Cd2Sb2O7 (Fd-3m) was studied in DD-r2SCANH with spin-orbit coupling, where its theoretical bandgap equals 3.23 eV.

Within DFT (r2SCAN), KAlGeO4 (P63) is found to have an atomic volume of 15.3 A^3/atom.

Within r2SCAN+U, Cs9Ni8O17 (P1) is found to have a formation energy from the elements of -1.18 eV per atom.

ordered Rb0.6K0.4I (C2/m) was studied in r2SCAN+rVV10, where its theoretical density equals 3.11 g cm⁻³, its energy relative to the most stable decomposition products equals 56 meV/atom and its atomisation energy per atom equals 2.81 eV per atom.

Within r2SCAN+rVV10, YZnAsTe (P3m1) is found to have a bulk modulus B of 63 GPa.

Within r2SCAN+rVV10, Tl4TiTe4 (P21/c) is found to have an elastic shear modulus of 8 GPa and an E-modulus of 21 GPa.

Within r2SCAN+rVV10, Li4TiS4 (I-42m) is found to have a theoretical density of 1.87 g cm⁻³, an energy relative to the most stable decomposition products of 58 meV/atom and an atomisation energy per atom of 4.12 eV per atom.

Within DFT (r2SCAN), BaZnSnAs2 (P-3m1) is found to have a formation energy from the elements of -0.70 eV per atom.

Within r2SCAN+rVV10, OsOF2 (Cmc21) is found to have a magnetization M of 0.00 Bohr magnetons per atom.

Within r2SCAN+rVV10, AgVCl6 (R-3) is found to have a formation energy from the elements of -1.12 eV per atom.

Within DFT (PBE), NpRh3Sn2 (P6/mmm) is found to have an atomic volume of 19.9 A^3/atom.

NaTa(BO3)2 (R-3) was studied in hybrid DFT (HSE06), where its theoretical bandgap equals 5.72 eV.

Within r2SCAN+rVV10, YCuOSe (P4/nmm) is found to have a formation energy from the elements of -2.22 eV per atom.

NbIr3B2 (P6/mmm) was studied in DFT (PBE), where its magnetization M equals 0.00 Bohr magnetons per atom.

Within DFT (PBE), NaFeAlH6 (F-43m) is found to have an atomic volume of 8.6 A^3/atom.

Within DFT (r2SCAN), ScPt2Al (Pmma) is found to have a theoretical density of 12.09 g cm⁻³, an energy relative to the most stable decomposition products of 64 meV/atom, an atomisation energy per atom of 5.94 eV per atom and a density of states at the Fermi level of 0.36 per eV per atom.

Ni3O4 (Cmmm) was studied in r2SCAN+U, where its theoretical density equals 5.75 g cm⁻³ and its energy relative to the most stable decomposition products equals -3 meV/atom.

Within r2SCAN+rVV10, Mo2(OH)Cl5 (Pm) is found to have an atomic volume of 20.9 A^3/atom.

CsPbBr3 (P4/mbm) was studied in r2SCAN+rVV10, where its atomic volume equals 39.5 A^3/atom. As measured, CsPbBr3 (Pnma) has a volume of 39.66 Å³/atom (293 K, diffraction).

Pb7Br2Cl12 (P-6) was studied in r2SCAN+rVV10, where its atomic volume equals 26.5 A^3/atom.

Within DFT (r2SCAN), Hg3MnSe4 (Pmn21) is found to have a theoretical density of 7.11 g cm⁻³, an energy relative to the most stable decomposition products of 14 meV/atom, an atomisation energy per atom of 2.26 eV per atom and a density of states at the Fermi level of 0.00 per eV per atom.

Within DFT (r2SCAN), Ca2MgNi7B2 (R-3m) is found to have a theoretical density of 5.83 g cm⁻³, an energy relative to the most stable decomposition products of 21 meV/atom, an atomisation energy per atom of 4.53 eV per atom and a density of states at the Fermi level of 0.18 per eV per atom.

Within DFT (r2SCAN), VNiB2 (Pnma) is found to have a formation energy from the elements of -0.46 eV per atom.

Within DFT (r2SCAN), Si7O2N7H3 (P1) is found to have a theoretical density of 2.27 g cm⁻³ and an atomisation energy per atom of 5.45 eV per atom.

Within r2SCAN+rVV10, KNbI6 (R-3) is found to have a formation energy from the elements of -0.77 eV per atom.

Within DFT (PBEsol), AgBiTe2 (P3m1) is found to have a formation energy from the elements of -0.13 eV per atom.

CoBe3B2 (P6/mmm) was studied in DFT (r2SCAN), where its magnetization M equals 0.09 Bohr magnetons per atom.

Within r2SCAN fit to orders, mean field, Gd2HgSe4 (I-42d) (transition: Néel) is found to have a mean-field T_N from exchange constants fitted to magnetic orderings of 5 K.

SrRu4O8 (I4/m) was studied in DFT (r2SCAN), where its formation energy from the elements equals -1.44 eV per atom.

Within DFT (r2SCAN), HoAuCd (P-62m) (remark: 4f moments left out) is found to have a magnetization M of 0.00 Bohr magnetons per atom.

Within DFT (PBE), TmNiBe2 (R-3m) (remark: 4f moments left out) is found to have a magnetization M of 0.00 Bohr magnetons per atom.

Within r2SCAN+rVV10, NaPd2AlO6 (Cm) is found to have an atomic volume of 12.7 A^3/atom.